Simulation summary

Hf2Te3S3, neutral Te vacancy (next to 1 S) in a sheet, 32-atom cell by r2SCAN -> work function φ 5.24 eV
CdCl2 (cadmium chloride) in #166, free-standing 2D crystal, 1 monolayer by LDA -> calculated direct band gap 3.691 eV; vs experimental value: bulk CdCl2 (R-3m): band gap 6.4 eV (single crystal, near-normal-incidence reflectance)
WMo2C3 (tungsten molybdenum carbide) in #8 by r2SCAN -> closest atom–atom distance 2.191 Å
scheelite hafnium germanate, Bi_Ge defect, 1/4 substitution by PBE -> cell spin magnetic moment 0.958 Bohr magnetons, largest single-site spin moment (m_max) 0.145 Bohr magnetons
BiSbI6 in #146, free-standing 2D crystal, 2-layer by PBE+D3(BJ) -> ionization potential 6.13 eV
SrLa2O4 (strontium lanthanum oxide) in #63 by r2SCAN -> calculated energy gap 3.11 eV
SrF2 in Pnma, (001) surface, 14.8 Å film by PET-MAD-S 1.6 (machine-learned potential) -> surface energy 0.64 J m-2; vs experimental value: SrF2 (fluorite, Fm-3m): surface energy 0.42 J/m² (controlled cleavage)
Ge7Si5 in #8 by PET-MAD-S 1.6 (machine-learned potential) -> VRH shear modulus G 46.02 GPa, Young's modulus (Voigt–Reuss–Hill average) 114.8 GPa, Poisson's ratio ν_H in the Hill approximation 0.247, Vickers hardness (empirical model) 6.949 GPa
In2Al3Ga3As8 (indium aluminum gallium arsenide) in #5 by vdW-DF-C09 -> electron band mass 0.05 mₑ
cerussite (PbCO3) in Pnma, (001) surface, 4.3 Å film by HSE06@PBE -> ionization potential 6.97 eV
KRbZrF6 (potassium rubidium zirconium fluoride) in #164 by r2SCAN (remark: doubtful) -> hole effective mass (harmonic mean over directions) 7.393 mₑ
TiFe in Pm-3m, (110) surface, 12.4 Å film by r2SCAN (remark: doubtful) -> work function φ 4.55 eV
InCu3O2 (indium copper oxide) in #166 by PBEsol -> N(E) within ~0.4 eV of E_F 0.111 states/eV per atom
LaTaO4 (lanthanum tantalate) in #13, (010)-oriented surface, film thickness 11.3 Å by PET-OMat-S (machine-learned potential) -> surface energy 0.52 J m-2
Si3N4 (silicon nitride), thin film exposing the (0001) face, with a thickness of about 7 Å by HSE06@PBE -> ionization potential 6.68 eV
CoTiO3 in R-3, (0001) surface, 14.0 Å film by r2SCAN -> surface energy 0.95 J m-2
Mn-Fe-Pd-Ni compound MnFePdNi5 in #38 by PW91 -> net magnetic moment μ 1.22 μB per atom
Na2LiSbO4 in P-6m2 by PBEsol (remark: doubtful) -> C11 101.4 GPa, C12 104.5 GPa, C13 30.15 GPa, C33 66.73 GPa, C44 34.65 GPa
BaScAlB2O7 in #146 by PBE -> VRH shear modulus G 21.85 GPa, Young's modulus (Voigt–Reuss–Hill average) 59.91 GPa, maximum zone-centre phonon frequency ω_max of the modelled cell 1230 cm⁻¹, E_mix (ref. BaAl2B2O7 and BaSc2B2O7, both R32) 5.531 meV per atom, Poisson's ratio ν_H in the Hill approximation 0.371, longitudinal sound speed in the polycrystalline material 6.085 km/s
MoSSe in #164, free-standing 2D crystal, 3-layer by PBE+D3(BJ) -> mean distance to the closest neighbouring atom 2.446 Å, geometric thickness (center to center of the outermost atoms) 15.71 Å, mean spacing of neighbouring layers 6.232 Å
L12 FeNi3 in #221 by r2SCAN -> V/N 10.8 Å³ per atom; vs experimental value: volume 11.14 Å³/atom (diffraction)
ZnSiN2 (zinc silicon nitride) in #156, (11-20)-oriented surface, film thickness 4.6 Å by PBEsol -> surface energy 1.49 J m-2
(100) Li2Sr2CTe surface in #31, film thickness 6.2 Å by PBE+D3(BJ) -> CBM depth below vacuum 1.90 eV
CdTe (cadmium telluride), V_Te× defect, Cd-rich environment, 32 atoms per supercell by PBE (remark: doubtful: it includes the strain energy of another functional's geometry) -> formation energy 0.74 eV